Calculated properties

When CdTl4As4Se [No. 160] is calculated with PBE, the calculated density is 6.839 g cm⁻³, the avg. NN distance r_NN is 2.724 Å, the lattice parameter along the a axis is 4.487 Å, the c-axis lattice parameter is 54.66 Å and the mean interatomic distance between thallium and its 4 nearest neighbouring atoms is 2.748 Å.

When a neutral Te-on-Zn antisite in HgZnTe2 [No. 160] (relative to the pure elements, supercell of 28 atoms) is calculated with PBE, the E_form is 2.2 eV.

When monoclinic zirconium(IV) oxide (010) (5.2 Å thick layer) is calculated with PBE0@PBE, the computed band gap E_g is 4.4 eV. When bulk ZrO2 (P21/c) is measured, the band gap is 5.5 eV.

We ran PBE on an ultrathin sheet of Au2WS4 [No. 111] (layer number N = 1) and found that its computed lowest direct bandgap is 1.284 eV.

We ran PBEsol on SnSi4C5 [No. 160] and found that its computed band gap E_g is 0.9 eV.

When HfTiCo2Sb2 [No. 160] is calculated with r²SCAN, the computed band gap E_g is 1.2 eV.

We ran r²SCAN on a neutral S monovacancy (site 3 of 3) in CeOS [No. 156] (relative to the pure elements, supercell of 36 atoms) (remark: doubtful: it includes the strain energy of another functional's geometry) and found that its E_form is 1.9 eV.

When the (010) surface of FeNiB [Ima2] (7.5 Å film) is calculated with PBEsol, the surface energy σ is 3.2 J/m2.